{"formula": "double perovskite MgPb2TeO6", "sg": "Fm-3m", "case": "+1% biaxial strain in the (001) plane, other dimensions held", "xc": "DFT-PBE", "remark": "without LO-TO splitting", "highest zone-center phonon frequency [cm⁻¹]": 712, "experiment": "unstrained MgPb2TeO6 (Fm-3m): highest zone-centre phonon = 761 cm⁻¹ (powder, Raman)"}
{"formula": "tetragonal Mn6ZnAlC2", "sg": "P4/mmm", "xc": "MACE-MPA-0 (machine-learned potential)", "remark": "without LO-TO splitting", "highest zone-center phonon frequency [cm⁻¹]": 611}
{"formula": "cubic HfSiO4", "sg": "F-43m", "case": "+1% biaxial strain in the (001) plane", "xc": "SevenNet-l3i5 (machine-learned potential)", "remark": "without LO-TO splitting", "highest zone-center phonon frequency [cm⁻¹]": 1045, "experiment": "unstrained HfSiO4 (I41/amd): highest zone-centre phonon = 1022 cm⁻¹ (powder, Raman spectroscopy)"}
{"formula": "rhombohedral ordered Hg0.5Zn0.5Te", "sg": "R3m", "case": "+1.2% biaxial strain in the (0001) plane", "xc": "Stillinger-Weber (force field)", "remark": "without LO-TO splitting", "highest zone-center phonon frequency [cm⁻¹]": 263}
{"formula": "monoclinic Ti4CoNi3Si4", "sg": "Pm", "xc": "MACE-MPA-0 (machine-learned potential)", "remark": "without LO-TO splitting", "highest zone-center phonon frequency [cm⁻¹]": 395}
{"formula": "alpha-quartz SiO2", "case": "+1.5% biaxial strain in the (0001) plane", "xc": "Tersoff (force field)", "remark": "without LO-TO splitting", "highest zone-center phonon frequency [cm⁻¹]": 1220, "experiment": "unstrained SiO2 (P3221): highest zone-centre phonon = 1157 cm⁻¹ (1.5 K, infrared reflectivity fit)"}
{"formula": "wurtzite BP", "sg": "P6_3mc", "case": "+1% biaxial strain in the (0001) plane", "xc": "DFT-PBE", "remark": "without LO-TO splitting", "highest zone-center phonon frequency [cm⁻¹]": 780, "experiment": "unstrained BP (zinc blende, F-43m): highest zone-centre phonon = 794 cm⁻¹ (300 K, Raman scattering)"}
{"formula": "rhombohedral In2GaAlO6", "sg": "R3", "xc": "SevenNet-0 (machine-learned potential)", "remark": "without LO-TO splitting", "highest zone-center phonon frequency [cm⁻¹]": 626}
{"formula": "rhombohedral AgNiSbCl", "sg": "R3m", "xc": "SevenNet-0 (machine-learned potential)", "remark": "doubtful: it relaxed to a cell whose proportions differ from the given one's by over 8%; without LO-TO splitting", "highest zone-center phonon frequency [cm⁻¹]": 232}
{"formula": "Co3PtSiGe", "sg": "Pm", "xc": "SevenNet-0 (machine-learned potential)", "remark": "without LO-TO splitting", "highest zone-center phonon frequency [cm⁻¹]": 370}
{"formula": "rock-salt AlSb", "sg": "Fm-3m", "xc": "DFT-PBE", "remark": "without LO-TO splitting", "highest zone-center phonon frequency [cm⁻¹]": 162, "experiment": "AlSb (F-43m): highest zone-centre phonon = 319 cm⁻¹ (infrared reststrahlen reflectivity)"}
{"formula": "hcp Mg", "case": "-1.5% biaxial strain in the (10-10) plane", "xc": "MEAM (force field)", "remark": "without LO-TO splitting", "highest zone-center phonon frequency [cm⁻¹]": 261, "experiment": "unstrained Mg (hcp, P63/mmc): highest zone-centre phonon = 7.23 THz (290 K, Γ3+ mode, from force-constant fit to measured phonon data)"}
{"formula": "rhombohedral ordered In0.5Ga0.5S", "sg": "R3m", "case": "on the lattice of InGaSe2", "xc": "DFT (LDA)", "remark": "without LO-TO splitting", "highest zone-center phonon frequency [cm⁻¹]": 299}
{"formula": "fluorite-type CoSi2", "sg": "Fm-3m", "case": "+1% biaxial strain in the (001) plane", "xc": "GFN1-xTB (tight binding)", "remark": "without LO-TO splitting", "highest zone-center phonon frequency [cm⁻¹]": 333}
{"formula": "cubic HfPdAl", "sg": "F-43m", "xc": "PET-OMat-S (machine-learned potential)", "remark": "without LO-TO splitting", "highest zone-center phonon frequency [cm⁻¹]": 225}
{"formula": "CsCl-type CoSi", "case": "on the lattice of CoAl", "xc": "DFT-PBEsol", "remark": "without LO-TO splitting", "highest zone-center phonon frequency [cm⁻¹]": 225, "experiment": "unstrained CoSi (P213): highest zone-centre phonon = 420 cm⁻¹ (single crystal, infrared reflectivity)"}